Formula	Symmetry	Case	measured	Theory	Remark	Result
In3Ga4AlP8	Pm	+6.75% shear strain between [100] and [010]	-	DFT-r2SCAN	-	calculated minimum vertical band gap 1.286 eV
SnGe3Se3Te	Pm	-	-	GW (G₀W₀@PBE)	-	calculated minimum vertical band gap 0.985 eV
chalcopyrite ZnSiP2	-	-0.8% biaxial strain in the (001) plane	unstrained ZnSiP2 (I-42d): smallest direct gap 2.96 eV (300 K, electroreflectance)	TASK	-	calculated minimum vertical band gap 2.126 eV
Sb2SO6	Ccce	on the lattice of Sb2SeO6	-	SCAN	-	calculated minimum vertical band gap 2.349 eV
Ca3YNP2	Immm	-0.75% uniaxial strain along [001]	-	DFT-HSE06	-	calculated minimum vertical band gap 1.683 eV
Rb2CaCl2I2	I4/mmm	-	-	DFT-HSE06	-	calculated minimum vertical band gap 5.234 eV
Sn6H18F2N2Pd	C2/m	at 6 GPa	-	DFT-HSE06	-	calculated minimum vertical band gap 2.888 eV
GeC	P6_3/mmc	-1.2% uniaxial strain along [0001]	-	evGW0@r2SCAN	-	calculated minimum vertical band gap 0.932 eV
Cs4TaNb3N8	P-4	-	-	DFT (LDA)	-	calculated minimum vertical band gap 1.834 eV
Bi6S2Te7	C2/m	-4.5% biaxial strain in the (100) plane, other dimensions held	-	GW (G₀W₀@r2SCAN)	-	calculated minimum vertical band gap 0.509 eV
C28H12F4N4O2S2	P-1	-	-	HSE06+D3(BJ)	-	calculated minimum vertical band gap 0.773 eV
hexagonal Al4SiC4	-	-	smallest direct gap 3.2 eV (hexagonal wurtzite-type Al4SiC4, phase modulated spectroscopic ellipsometry)	r2SCANh	-	calculated minimum vertical band gap 2.760 eV
orthorhombic BaTiO3	-	+4.5% shear strain between [010] and [100]	unstrained BaTiO3 (tetragonal, P4mm): smallest direct gap 3.05 eV (single crystal, 298 K, from k^2 extrapolation, optical absorption edge)	DFT-HSE06	-	calculated minimum vertical band gap 4.253 eV; E_strain 10.28 meV per atom; shear stress 5.652 GPa
HfSiO4	I41/amd	-	-	GLLB-SC	-	calculated minimum vertical band gap 9.065 eV
CTe2	P4_2/mnm	at 2 GPa	-	DD-r2SCANH	-	calculated minimum vertical band gap 0.951 eV
ordered Ta1.5Nb0.5O5	P1	-	-	GW (G₀W₀@PBEsol)	-	calculated minimum vertical band gap 4.584 eV
SbCl3	Ama2	-	-	TASK	-	calculated minimum vertical band gap 4.269 eV
Cs2CuAuCl2Br4	I4/mmm	-3% uniaxial strain along [100], other dimensions held	-	DFT-PBEsol	-	calculated minimum vertical band gap 0.462 eV
Mg3P2	C2/m	-1.6% biaxial strain in the (001) plane	unstrained Mg3P2 (Ia-3): band gap 1.6 eV (approximate value)	DD-PBE0	-	calculated minimum vertical band gap 2.501 eV
Pb2SnTi3O9	Cmmm	-	-	DFT-HSE06	-	calculated minimum vertical band gap 2.393 eV; median optical transition energy 6.354 eV
H4Hg2N2BrCl	Pmm2	+2.4% biaxial strain in the (001) plane	-	LAK	-	calculated minimum vertical band gap 2.745 eV
CsKSe	P4/nmm	-	-	DFT-PBEsol	-	calculated minimum vertical band gap 2.025 eV
Zn2Pb2SSe2Te	Amm2	-	-	DFT (LDA)	-	calculated minimum vertical band gap 0.943 eV
MgCd7S5Se3	P3m1	-	-	DFT-HSE06	-	calculated minimum vertical band gap 1.796 eV
CuV3O8	C2/m	+0.5% biaxial strain in the (010) plane	-	DFT-HSE06	doubtful	calculated minimum vertical band gap 2.580 eV; largest local spin magnetic moment μ_spin 0.957 Bohr magnetons
ZnHg6Te7	R3m	-	-	SOGGA11-X	-	calculated minimum vertical band gap 1.408 eV
MgHgSn2P4	I-4	-	-	DFT (LDA)	-	calculated minimum vertical band gap 0.437 eV
C3H6N2S	P21/c	at 2 GPa	-	r2SCAN+D3(BJ)	-	calculated minimum vertical band gap 3.771 eV
α-WO3	P4/ncc	+1.5% uniaxial strain along [001], other dimensions held	unstrained WO3 (P21/c): smallest direct gap 3.5 eV (direct optical gap, photoelectrochemical)	TPSSh	-	calculated minimum vertical band gap 1.774 eV; median optical transition energy 5.498 eV
Sc3GaAl4N8	Cm	-2% biaxial strain in the (010) plane	-	DFT-r2SCAN	-	calculated minimum vertical band gap 3.709 eV
wurtzite-stannite Cu2ZnGeS4	Pmn21	+1.6% uniaxial strain along [010]	unstrained Cu2ZnGeS4 (Pmn21): smallest direct gap 2.38 eV (300 K, electrolyte electroreflectance)	DFT-HSE06	-	calculated minimum vertical band gap 1.831 eV
C6H14N4O6	P2_1/c	+1.5% biaxial strain in the (100) plane	-	HSE06+D3	-	calculated minimum vertical band gap 4.774 eV; E_strain 0.175 meV per atom; average in-plane normal stress (+ tensile, − compressive) 0.302 GPa